{"compound": "Mg2TiRu2", "space_group": "I4/mmm", "method": "PBEsol", "net magnetic moment [μB/atom]": 0.00}
{"compound": "Y2BiO2", "space_group": "I4/mmm", "method": "r2SCAN", "least plasma energy over polarisations [eV]": 0.27, "share of sunlight that a flat surface absorbs [%]": 46, "transmittance of daylight through a film 200 nm thick [%]": 52, "ratio of the second-greatest to the greatest of the three principal plasma energies": 1}
{"compound": "palmierite-type Sr₃(PO₄)₂", "method": "r2SCAN", "volume [Å³/atom]": 12.8, "measured": "volume 12.76 Å³/atom (300 K, diffraction)"}
{"compound": "sodium lithium copper oxide (NaLiCu₂O₄)", "space_group": "P1̄, No. 2", "method": "r2SCAN", "formation energy [eV/atom]": -1.19}
{"compound": "monoclinic Li₂ZrO₃", "space_group": "C2/c, No. 15", "method": "r²SCAN+rVV10", "mean mass of the heavier carrier [mₑ]": 2.30, "ratio of the heavier carrier's mean mass to the lighter one's": 2.96}
{"compound": "cesium sodium palladium phosphide (CsNaPdP₂)", "space_group": "Cmcm, No. 63", "method": "r²SCAN+rVV10", "lowest optical vibration at Γ [cm⁻¹]": -31, "highest vibration at Γ, with the longitudinal shift [cm⁻¹]": 500}
{"compound": "titanium mercury carbide (Ti₂HgC)", "space_group": "P6₃/mmc, No. 194", "method": "PBEsol", "logarithmic mean energy of the phonons that couple [meV]": 23.0, "product of λ and the phonons' mean square energy [meV²]": 328}
{"compound": "Heusler LiIrGa₂", "method": "r2SCAN", "spin polarisation of the current, negative for the minority spin [%]": 0.0, "lowest plasma frequency of any direction [eV]": 7.59, "highest plasma frequency of any direction [eV]": 7.59, "resistivity times mean free path [10⁻¹⁶ Ω m²]": 8.2, "resistivity times mean free path, along the best axis [10⁻¹⁶ Ω m²]": 8.2, "resistivity times mean free path, along the worst axis [10⁻¹⁶ Ω m²]": 8.2}
{"compound": "BiSbS₃", "space_group": "P2₁/m, No. 11", "method": "r²SCAN, of the electrons alone, at long wavelengths", "refractive index": 3.175, "birefringence": 0.717}
{"compound": "zinc nickel oxide (ZnNiO₂)", "space_group": "R3̄m, No. 166", "method": "r²SCAN+U", "volume [Å³/atom]": 9.4}
{"compound": "rubidium tungsten oxide (Rb₂W₄O₁₃)", "space_group": "P2, No. 3", "method": "r2SCAN", "largest coupling of a longitudinal thickness vibration [%]": 48.8, "largest longitudinal piezoelectric strain coefficient [pC/N]": 36.4, "largest longitudinal piezoelectric stress coefficient [C/m²]": 4.92, "largest transverse coefficient e31,f of a clamped film [C/m²]": 1.76, "largest longitudinal piezoelectric voltage coefficient [mV m/N]": 109.1, "largest harvesting figure e31,f²/ε [GPa]": 14.7}
{"compound": "B₂O₃", "space_group": "Fdd2, No. 43", "method": "r2SCAN", "calculated least direct gap [eV]": 6.54}
{"compound": "Sr-Ag-Au compound Sr₂AgAu", "space_group": "Amm2, No. 38", "method": "isotropic Eliashberg theory in PBEsol", "superconducting temperature by isotropic Eliashberg theory [K]": 0.0}
{"compound": "lithium bismuth zinc oxide (Li₃BiZn₂O₆)", "space_group": "C2/m, No. 12", "method": "HSE06", "calculated least direct gap [eV]": 3.21}
{"compound": "Rb2Hf3O7", "space_group": "P2/m", "method": "r²SCAN+rVV10", "volume [Å³/atom]": 16.7}
{"compound": "yttrium tungsten oxide (Y₂WO₆)", "space_group": "P2₁2₁2₁, No. 19", "method": "r2SCAN", "electronic permittivity": 4.31, "lowest optical vibration at Γ [cm⁻¹]": 72, "highest vibration at Γ, with the longitudinal shift [cm⁻¹]": 848, "mean frequency of the polar vibrations [cm⁻¹]": 220}
{"compound": "KAlSi₂O₆", "space_group": "I4₁/a, No. 88", "method": "r²SCAN+rVV10", "density [g/cm³]": 2.52, "energy above competing phases [meV/atom]": 10, "cohesive energy [eV/atom]": 6.20, "measured": "density 2.5 g/cm³ (leucite, from specific gravity), cohesive energy 5.7718 eV per atom (leucite, atomization enthalpy at 298 K, thermochemical enthalpies)"}
{"compound": "SnIr2Se3", "space_group": "P21", "method": "r2SCAN", "formation energy [eV/atom]": -0.37}
{"compound": "Rb-Sn-Bi compound Rb₂SnBi₂", "space_group": "Ibam, No. 72", "method": "HSE06", "calculated band gap [eV]": 0.84}
{"compound": "Mg-Au-Ga compound Mg₂AuGa₃", "space_group": "P6₃/mmc, No. 194", "method": "r2SCAN", "net magnetic moment [μB/atom]": 0.00}
{"compound": "lithium aluminum carbide (LiAlC)", "space_group": "R3̄m, No. 166", "method": "r²SCAN with independent particles and HSE06's gap, where absorption reaches 1 per μm", "remark": "by direct transitions alone, 1.17 eV above the indirect gap", "photon energy at which absorption reaches 1 per μm [eV]": 2.86}
{"compound": "ordered Ag₃Cd₀.₅Zn₀.₅", "space_group": "Fm3̄m, No. 225", "method": "PBEsol", "formation energy [eV/atom]": -0.04}
{"compound": "Re-Tc compound Re₃Tc", "space_group": "Pm3̄m, No. 221", "method": "linear response in PBEsol", "electron-phonon coupling λ": 0.95}
{"compound": "lanthanum aluminum sulfide (LaAl₃S₆)", "space_group": "R3, No. 146", "method": "r2SCAN", "formation energy [eV/atom]": -1.51}